[LAK] magnesium cadmium chromium selenide MgCdCr4Se8 (F-43m, #216): volume per atom = 23.3 Å3/atom
[PET-OMat-S (machine-learned potential)] NiCuSi (F-43m): volume per atom = 13.3 Å3/atom
[PBE+D3(BJ)] MoSTe (R3m, #160): volume per atom = 20.4 Å3/atom
[PET-OMat-S (machine-learned potential)] Pt8GeSi3 (Pm, #6): volume per atom = 15.3 Å3/atom
[r2SCAN meta-GGA] zircon-type lutetium orthovanadate (I41/amd, #141): volume per atom = 12.7 Å3/atom; vs experiment: volume 12.80 Å³/atom (298 K, diffraction)
[SevenNet-0 (machine-learned potential)] MgCdSSe (P3m1, #156): volume per atom = 26.5 Å3/atom
[MACE-MPA-0 (machine-learned potential)] cobalt silicide Co3Si (P63/mmc, #194): volume per atom = 10.7 Å3/atom
[DFT (PBE)] nickel telluride Ni3Te2 (P21/m, #11): volume per atom = 17.7 Å3/atom; vs experiment: volume 17.41 Å³/atom (diffraction)
[MACE-MPA-0 (machine-learned potential)] cadmium zinc oxide CdZnO2 (P3m1, #156): volume per atom = 14.6 Å3/atom
[GFN1-xTB (tight binding)] SnSi4Ge5 (Imm2): volume per atom = 23.9 Å3/atom
[DFT (PBEsol)] Ge3Si (P3m1, #156): volume per atom = 22.1 Å3/atom
[MACE-MPA-0 (machine-learned potential)] zinc telluride (F-43m, #216): volume per atom = 29.9 Å3/atom; vs experiment: volume 28.22 Å³/atom (diffraction)
[SevenNet-l3i5+D3(BJ) (machine-learned potential)] zinc-blende aluminum nitride: volume per atom = 10.4 Å3/atom; vs experiment: AlN (P63mc): volume 10.43 Å³/atom (diffraction)
[PBE+D3(BJ)] potassium rubidium tin oxide KRbSn2O3 (R-3m, #166): volume per atom = 22.3 Å3/atom
[DFT (PBE)] Al3GaAs2N2 (Fmm2, #42): volume per atom = 16.6 Å3/atom
[DFT (PBEsol)] scandium gallium aluminum nitride ScGaAl6N8 (F-43m, #216): volume per atom = 11.0 Å3/atom